Computed values

According to DFT-HSE06, Co6WTa (space group P4/mmm, no. 123) has a calculated bandgap energy of 0.00 eV.
At the r2SCAN+rVV10 level, NiCoAu2Ca2P4 (space group C222, no. 21) shows a net magnetization of 0.15 μ_B/atom.
At the HSE06+BSE level, Li6PO5Br (space group F-43m, no. 216) (in the Li6PO5Cl lattice) shows a ground-state direct-exciton binding energy of 0.838 eV, a first bright exciton energy EX of 6.282 eV and a real part of the complex refractive index at 589 nm with excitonic effects of 1.788.
According to DFT-r2SCAN, SnIrZrLi (space group F-43m, no. 216) has an electron band mass of 0.53 m_0.
At the DFT-PBEsol level, CrCe3N (space group Pm-3m, no. 221) shows an E_f of -0.24 eV atom⁻¹.
According to PET-OMat-S (machine-learned potential), Sn2Ge3Se2Te3 (space group R3m, no. 160) has an atomic volume of 28.4 Å³ per atom.
At the DFT-HSE06 level, Zn6Mg2S5Se3 (space group P3m1, no. 156) shows a calculated bandgap energy of 2.80 eV.
At the rVV10 level, Pt2NbS3Se3 (space group P3m1, no. 156) shows an atomic volume of 21.1 Å³ per atom.
According to DFT-r2SCAN, V3Cr (space group Fm-3m) has a bulk elastic modulus of 215 GPa.
At the r2SCAN+rVV10 level, NbBiBa2O6 (space group C2/m, no. 12) shows an electron band mass of 0.53 m_0.
According to non-SCC DFTB (tight binding), wurtzite boron nitride (shear strain of +2.25% between the [11-20] and [1-100] directions) (remark: without LO-TO splitting) has a highest optical phonon frequency at Γ of 966 cm-1. In experiments on unstrained BN (hexagonal, AA' stacking, P63/mmc), the highest zone-centre phonon is 1366 cm⁻¹ (Raman spectroscopy).
At the DFT-r2SCAN level, Mg4K2Cs2SbP3 (space group I4mm, no. 107) (in the Cs2K2Mg4SbAs3 lattice) (remark: without LO-TO splitting) shows a highest optical phonon frequency at Γ of 329 cm-1.
At the PET-OMat-S+D3(BJ) (machine-learned potential) level, ZnHg3S2Te2 (space group Pmm2, no. 25) ((001)-plane biaxial strain: +2.4%, cell clamped out of plane) shows a lowest zone-centre optic mode frequency (negative when imaginary) of 10.40 cm-1.
According to DFT-r2SCAN, niobium monoxide (space group R-3m, no. 166) has an atomic volume of 10.9 Å³ per atom. When NbO (Pm-3m) is measured, the volume is 12.44 Å³/atom (diffraction).
According to DFT-r2SCAN, FrBr2 (space group C2/m, no. 12) has a lowest zone-centre optic mode frequency (negative when imaginary) of 14.32 cm-1.
At the DFT-PBEsol level, AlNbSc2C (space group P4/mmm, no. 123) (in the Sc2ZrAlC lattice) shows a density of electronic states g(E) within roughly 0.2 eV on either side of the Fermi level of 0.566 states/eV per atom, a direction-averaged ωp of 3.655 eV, a basal-plane Drude plasma energy ħω_p of 3.273 eV, a Drude plasma frequency for light polarized along c of 4.319 eV, a mean ρ0 × λ over crystal directions of 15.38 10⁻¹⁶ Ω m² and a bulk resistivity × MFP, basal plane of 18.08 10⁻¹⁶ Ω m².
At the DFT-PBEsol level, V4NbTa (space group F-43m, no. 216) shows a lowest zone-centre optic mode frequency (negative when imaginary) of 162.5 cm-1, a total EPC strength λ of 0.991 and an average distance an electron travels between collisions at room temperature of 1.769 nm.
At the DFT-HSE06 level, GaCuNaBO4 (space group I-4, no. 82) shows an electron band mass of 0.39 m_0.
According to HISS+SOC, AlInCu2Te4 (space group I-42m, no. 121) has a calculated bandgap energy of 1.23 eV.
At the DFT-r2SCAN level, ScGeS (space group P4/nmm, no. 129) shows a lowest zone-centre optic mode frequency (negative when imaginary) of 67.36 cm-1.
According to DFT-HSE06, GaAlSTe2 (space group Cc, no. 9) has a calculated bandgap energy of 2.64 eV.
At the DFT-r2SCAN level, MgHgSe2 (space group Pmn21) shows an E_f of -0.85 eV atom⁻¹.
At the DFT-HSE06 level, HgRb2GeSe4 (space group I-42m, no. 121) shows a calculated minimum vertical band gap of 2.672 eV.
At the DFT-HSE06 level, BeZn3SeTeS2 (space group Pmm2) shows a transverse acoustic velocity vT in polycrystalline form of 2.711 km/s and a Debye temperature derived from elastic moduli of 325.0 K.
According to MACE-MPA-0 (machine-learned potential), Nb5TaS6 (space group P-31m, no. 162) ((0001) in-plane biaxial strain of +3%) has an energy relative to the unstrained structure of 24.01 meV per atom and a mean biaxial stress (tension positive) of 8.034 GPa.
According to DFT-HSE06, Ag3As11 (space group Cm, no. 8) has a calculated bandgap energy of 0.86 eV.
According to DFT-r2SCAN, NiFe5 (space group P4/mmm, no. 123) (uniaxial strain ε = -1.5% along [001]) (remark: not the ground state) has an atomic volume of 11.7 Å³ per atom.
According to DFT (LDA), ScInNb2O8 (space group P2) has an atomic volume of 11.4 Å³ per atom.
According to DFT-HSE06, PbSnGe2Te6 (space group P312, no. 149) ((0001) in-plane biaxial strain of -0.5%) has a calculated bandgap energy of 0.00 eV.
At the r2SCAN+SOC level, HfMoGe4 (space group C2/m) shows a density of electronic states g(E) within roughly 0.2 eV on either side of the Fermi level of 0.289 states/eV per atom.
At the EAM (force field) level, Al2Fe3Ti (space group P4/mmm, no. 123) shows a bulk elastic modulus of 87 GPa.
At the DFT-r2SCAN level, α-ZrSi (space group Pnma) shows a transverse acoustic velocity vT in polycrystalline form of 4.204 km/s and a Debye temperature derived from elastic moduli of 532.3 K.